Calculated properties

crystal	space group	case	measured	theory	remark	result
Al2AsP	P3m1	In substituting for Al (site 5 of 6), 1 in 18	-	r2SCAN	doubtful: it includes the strain energy of another functional's geometry	substitutional energy 0.69 eV
MoN	P31c	O substituting for N (site 2 of 2), 1 in 16	-	PBE	doubtful: it includes the strain energy of another functional's geometry	substitutional energy -0.88 eV
monoclinic In4TeSeS2	Pm, #6	nanosheet, 2-layer stack	-	LDA	doubtful	hole eff. mass (directional harmonic avg.) 2.743 mₑ
monoclinic Bi3SbSeTe5	Cm, #8	nanosheet, 2-layer stack	-	LDA	doubtful	conduction band minimum below the vacuum level 4.95 eV
orthorhombic Cs2SiAsP	Ima2, #46	-	-	MACE-MPA-0 (machine-learned potential)	-	S-wave velocity of the polycrystalline material 1.266 km/s; elastic-constant Debye temperature TD 130.8 K
rock-salt NaF	Fm-3m	S substituting for F, 1 in 16	-	PBE	doubtful: it includes the strain energy of another functional's geometry	substitutional energy 6.29 eV
orthorhombic InBeN(001) slab	Cmce, #64	7.5 Å thick film	-	PBEsol	-	surface energy per unit area 1.61 J m-2
hexagonal Ni2CuIn	P-6m2, #187	-	-	PET-OMat-S (machine-learned potential)	-	bulk modulus K 116 GPa
monoclinic GaAl3P2As2	Pm, #6	substitutional Si impurity at the As site (Si_As) (next to 4 Al), dopant: Si, 12.5%	-	optB88-vdW	-	calculated largest gap near EF 1.035 eV; calculated energy of the lowest unoccupied state relative to the highest occupied state 0.000 eV
ThCo2As2	-	(100)-oriented slab, about 8 Å thick, orientation given in the ordered crystal's axes, with ruthenium in place of the outermost cobalt	-	PBEsol	-	total magnetic moment per atom 0.03 μ_B/atom
tetragonal Ru2ZnSi(110) slab	P4/mmm, #123	8.2 Å thick film	-	RPBE	-	N(E) within ~0.2 eV of EF 1.028 states/eV per atom
Sc2AlInN4	Pmm2	-	-	LDA	-	formation energy per atom -1.45 eV per atom
orthorhombic KNaAlGaTe4	I222, #23	-	-	PBE	-	formation energy per atom -0.70 eV per atom
monoclinic Mg3Zn5O8	Cm, #8	-	-	r2SCAN	-	lattice parameter a 10.32 Å; b-axis length 6.504 Å; lattice parameter c 5.632 Å
monoclinic BiSb3Te6	Cm, #8	neutral Te vacancy defect (Vac_Te) (site 2 of 6), pure-element reservoirs, 30-atom supercell	-	PBEsol+D3(BJ)	doubtful: it includes the strain energy of another functional's geometry	E_form 1.95 eV
monoclinic PtPdSe4(001) slab	P2_1/c, #14	8.9 Å thick film	-	HSE06@PBE	-	conduction band minimum below the vacuum level 4.46 eV
TaMoS4	-	nanosheet	-	WC	-	N(E) within ~0.4 eV of EF 0.430 states/eV per atom
orthorhombic InGa2Al2P5(100) slab	Imm2, #44	3.9 Å thick film	-	PBEsol	-	conduction band minimum below the vacuum level 3.76 eV
orthorhombic Ni3Sn(100) slab	Pmmn, #59	6.3 Å thick film	-	PBEsol	-	surface energy per unit area 1.70 J m-2
monoclinic SnSi9	Cm, #8	-	-	MACE-MPA-0 (machine-learned potential)	-	average volume per atom 21.8 Å^3/atom
In6Te3Se2S	Cm	-	-	r2SCAN	doubtful: it includes the strain energy of another functional's geometry	formation energy per atom -0.55 eV per atom
TiO2	Pnma	-	TiO2 (P42/mnm): volume = 10.39 Å³/atom (300 K, diffraction)	PBEsol	-	average volume per atom 16.5 Å^3/atom
monoclinic Al10As2Sb3P5	Pm, #6	-	-	PET-OMAD-S (machine-learned potential)	-	formation energy per atom -0.36 eV per atom
trigonal Ga2AlP2As	P3m1, #156	-	-	PBEsol	-	average volume per atom 21.0 Å^3/atom
trigonal TiSiC2(11-20) slab	P3m1, #156	6.5 Å thick film	-	PBE	-	E_vac − E_VBM 4.18 eV
beta-Ga2O3	C2/m, #12	substitutional Hg impurity at the Ga site (Hg_Ga) (4-fold site), dopant: Hg, 8.33%	-	PBEsol	-	lattice parameter a 12.23 Å; b-axis length 3.090 Å; lattice parameter c 5.980 Å; mean distance between the dopant and its 4 nearest neighbours 2.130 Å; change in average atomic volume 3.288 %
orthorhombic Sr2TiO4	Immm, #71	neutral Sr vacancy defect (Vac_Sr), 35-atom supercell at -0.75% equibiaxial strain parallel to (100), pure elements as reservoirs	-	r2SCAN	-	E_form 8.99 eV
FeB-type TiSi	Pnma	(100) surface, 9.7 Å film	-	PBE	-	N(E) within ~0.2 eV of EF 0.559 states/eV per atom
antiperovskite Na3OCl	-	neutral Na vacancy defect (Vac_Na), pure-element reservoirs, 35-atom supercell	-	MACE-MPA-0 (machine-learned potential)	-	E_form 1.32 eV
trigonal CdZnO2	P3m1, #156	-	-	PBE	-	calculated energy of the lowest unoccupied state relative to the highest occupied state 0.028 eV
WMo	-	(001)-oriented slab, approximately 13 Å thick, {110} in cubic notation, with niobium replacing the outermost molybdenum	-	WC	doubtful: the average over energy may be far from the value at the Fermi level itself, and can even change the other way	N(E) within ~0.2 eV of EF 0.728 states/eV per atom
HfPtSi2	Pmc21	under -1.2% of biaxial strain in the (010) plane (on the ordered crystal's own axes)	-	PBE	-	lattice parameter a 3.120 Å; b-axis length 6.901 Å; lattice parameter c 6.082 Å